DFT results

RaCaScBiO6 [F-43m, cubic] / PET-MAD-S 1.6 (machine-learned potential) / volume: 14.4 Å3/atom
HgB2GeO6 [R-3, rhombohedral], -2.25% biaxial strain in the (11-20) plane / PET-OMAD-S (machine-learned potential) / volume: 9.8 Å3/atom
Ba2BiAsO6 [Fm-3m, cubic] / DFT-PBEsol / volume: 14.4 Å3/atom
Pb4Sn4SeTe7 [R3m], at 3 GPa / DFT (r2SCAN) / volume: 31.0 Å3/atom
YAu2Sn2 [P4/nmm, tetragonal] / hybrid DFT (HSE06) / volume: 23.4 Å3/atom
YFeI [P-3m1, trigonal] / vdW-DF2 / volume: 28.5 Å3/atom
IrCo6Pt [P-6m2, hexagonal] / DFT (LDA) / volume: 11.1 Å3/atom
VW3 [Immm], -0.8% biaxial strain in the (010) plane / DFT-PBEsol / volume: 14.9 Å3/atom
RbAgC2 [P4/mmm, tetragonal] / PET-MAD-S 1.6+D3(BJ) (machine-learned potential) / volume: 26.0 Å3/atom
YIn2AlN4 [I4/mmm, tetragonal] / MACE-MPA-0 (machine-learned potential) / volume: 12.5 Å3/atom
orthorhombic zinc germanium dinitride [Pna21, orthorhombic] / DFT-PBEsol / volume: 11.4 Å3/atom; vs measured: volume 11.40 Å³/atom (diffraction)
KNdO2 [R-3m, rhombohedral] / DFT-PBEsol / volume: 16.9 Å3/atom